Calculated properties

NbCr₃Al₂C₂ [No. 156] was studied in PBEsol, where its volume equals 11.7 Å³ per atom.

Within PET-OMAD-S+D3(BJ) (machine-learned potential), C₃₂H₁₆O₆ [No. 14] is found to have a volume of 9.9 Å³ per atom. Measurements on it find a volume of 10.56 Å³/atom (diffraction).

Within r2SCAN, Ni₉In₂GaN₃ [No. 164] is found to have a volume of 11.1 Å³ per atom.

Al4CO4 [Cmc21] (+1.5% uniaxial strain along [001], other dimensions held) was studied in HSE06@PBE, where its calculated band gap equals 5.03 eV.

CdInAsS [No. 160] was studied in r2SCAN, where its formation energy equals -0.59 eV per atom.

Within PBEsol, CrPtF6 [P-1] (spins ferromagnetic) is found to have a largest spin moment on one atom of 2.228 μB.

Rb₂VSeCl₅ [No. 107] was studied in PBEsol, where its volume equals 26.4 Å³ per atom.

Within r2SCAN, PtCu3Al4 [P4/mmm] is found to have a formation energy of -0.41 eV per atom.

Within LDA, Pt2B [Pnnm] (at 16 GPa) is found to have a density of states within about 0.2 eV of the Fermi level of 0.241 states/eV per atom.

HfZr₂SiC₄ [No. 156] was studied in RPA@r²SCAN, where its formation energy equals -0.21 eV per atom.

Hf₂MoAs₆ [No. 21] was studied in PBEsol, where its formation energy equals -0.40 eV per atom.

Within PET-OMat-S (machine-learned potential), indium bismuthide [No. 129] (ε_biax = -3.6% in the (100) plane, all other strains zero) is found to have an energy relative to the unstrained cell of 21.68 meV/atom and a mean in-plane stress, positive in tension of -3.087 GPa.

BaAuPdGe2 [I-4m2] was studied in PBEsol, where its formation energy equals -0.59 eV per atom.

Within HSE06, Cd3MnS3Se [Amm2] is found to have a largest spin moment on one atom of 4.478 μB.

Within r2SCAN, TiMoNbO₆ [No. 163] (remark: not the ground state) is found to have a formation energy of -2.73 eV per atom.

high-temperature germanium disulfide was studied in r²SCAN+rVV10 (remark: without LO-TO splitting), where its highest zone-center phonon equals 455 cm⁻¹.

Within r2SCAN, MgInSnSb [No. 99] (ε_[001] = -0.75%, uniaxial) is found to have a lattice constant a of 3.371 Å, a lattice constant c of 9.043 Å, a density of 6.133 g/cm³, a mean distance to the nearest neighbour of 3.181 Å, a shortest distance from Mg to its first shell of neighbours of 3.095 Å and a longest distance from Mg to its first shell of neighbours of 3.371 Å.

Within r²SCAN+D3(BJ), 4Hb-tantalum disulfide (biaxially strained by +0.5% in the (0001) plane) is found to have a strain normal to the (0001) plane of -0.196 %.

Within HSE06, U₂Rh₂Ga [No. 127] is found to have a calculated band gap of 0.00 eV.

Within PBEsol, GeSiC [No. 119] is found to have a formation energy of 0.33 eV per atom.

Within BLYP, ScAgSn2Se4 [P1] (remark: doubtful: it includes the strain energy of another functional's geometry) is found to have an energy relative to the P2/m order of -33.20 meV/atom.

Within LDA, Pt₃Cu₅ [No. 65] (remark: doubtful: it includes the strain energy of another functional's geometry) is found to have a formation energy of -0.08 eV per atom.

B₄P₃As [No. 121] was studied in AM05, where its calculated band gap equals 1.10 eV.

Li2NiBr5 [Cm] (+1.6% biaxial strain in the (010) plane, other dimensions held) was studied in r2SCAN, where its largest spin moment on one atom equals 0.748 μB.